Computed values

rock-salt CsF (Fm-3m) by optB88-vdW => elastic constant C33 55.4 GPa, elastic constant C44 6.9 GPa, elastic constant C66 6.9 GPa; vs measured: C44 = 7.58 GPa (rocksalt)
AuCu3-type LuPd3 by DFT (PBE) => formation energy -0.88 eV per atom
SrZrO3 (Pnma) by r2SCAN+rVV10 => lattice constant a 5.823 Å, lattice constant b 8.187 Å, lattice constant c 5.779 Å; vs measured: a = 4.1 Å (perovskite, on the paper's own axes)
andradite (Ca3Fe2Si3O12) by r2SCAN meta-GGA => volume 11.0 Å³ per atom; vs measured: volume = 10.98 Å³/atom (350 K, diffraction)